First-principles data

Calculations on Cu6InBi (space group Pmm2) with PET-MAD-S 1.6 (machine-learned potential) yield a formation energy of 0.10 eV atom⁻¹. Calculations on Ga5AlP5As (space group Cm) (-1% isotropic strain within the (001) plane) with GFN1-xTB (tight binding) yield a strain-induced change in total energy of 1.587 meV atom⁻¹ and an average in-plane stress (σxx + σyy)/2 (tensile > 0) of -1.089 GPa. Calculations on diamond-cubic germanium (space group Fd-3m) with LDA yield a shear modulus (VRH average) of 48.46 GPa, a VRH Young's modulus of 118.5 GPa, an elastic tensor component C11 of 119.1 GPa, an elastic tensor component C12 of 47.57 GPa, an elastic tensor component C44 of 59.38 GPa and a Hill-averaged Poisson ratio of 0.223. Experimentally, Ge (Fd-3m) has a shear modulus of 56.6 GPa (diamond, isotropic polycrystal average), a Young's modulus of 128 GPa, a C11 of 126 GPa (diamond structure, 298 K), a C12 of 48.2 GPa (diamond, 298 K), a C44 of 67.1 GPa (single crystal, 298 K) and a Poisson's ratio of 0.278 (close to -s12/s11, cube-axis value). Calculations on SbTaS4 (space group Cm) with PBE+D3(BJ) yield a lattice constant a of 12.03 Å, a b-axis length of 3.431 Å, a lattice constant c of 6.330 Å, a mass density of 5.572 g/cm3, a mean nearest-neighbor separation of 2.481 Å and a conventional unit cell angle β of 100.4 degrees. Calculations on Na3As-type sodium antimonide with GW (G0W0 from PBE) yield a theoretical VBM–CBM gap of 1.02 eV. When it is measured, the band gap is 1.1 eV (hexagonal, Na3As type, n-type). Calculations on Ni6GeSi2 (space group P-62m) with MACE-MPA-0 (machine-learned potential) yield a formation energy of -0.46 eV atom⁻¹. Calculations on Li4AlGa3O8 (space group P1) with PBEsol yield a theoretical minimum direct energy gap of 3.648 eV. With HSE06@PBE, we obtain for ordered ZnTe0.75S0.25 (space group Cm) a theoretical minimum direct energy gap of 1.466 eV. With PBE, we obtain for MoTiSi2 (space group R-3m) a DOS near EF (about ±0.2 eV) of 0.608 states/eV per atom and an average Fermi velocity of 3.563 10⁵ m/s. Calculations on wurtzite cadmium telluride (space group P6_3mc) (under uniaxial strain of +1% in the [1-100] direction) with PBEsol yield a lowest zone-center optical phonon frequency (negative if imaginary) of 27.47 1/cm. With HSE06@PBE, we obtain for ordered AlP0.25As0.75 (space group Pmm2) (ε_biax = +3% in the (001) plane, all other strains zero) a theoretical VBM–CBM gap of 2.02 eV. Calculations on GaAlNP (space group P3m1) (at 6 gigapascals) with PBE+D3 yield a volume of 15.1 Å^3/atom. Calculations on In3ScN4 (space group P3m1) with PBEsol yield a formation energy of -0.43 eV atom⁻¹. Calculations on bct Sn (space group I4/mmm) (+1.2% biaxial strain in the (110) plane) with PET-OMat-S (machine-learned potential) yield a volume of 28.0 Å^3/atom. When unstrained Sn (I4/mmm) is measured, the volume is 29.51 Å³/atom (diffraction). Calculations on pyrochlore Lu2Zr2O7 (space group Fd-3m) with PBEsol yield an electron effective mass m* of 0.55 m₀. With SevenNet-0 (machine-learned potential), we obtain for a 2D sheet of tin monoxide (+4% equibiaxial in-plane strain) (remark: without LO-TO splitting) a highest phonon wavenumber at q = 0 (without LO–TO splitting) of 397 1/cm.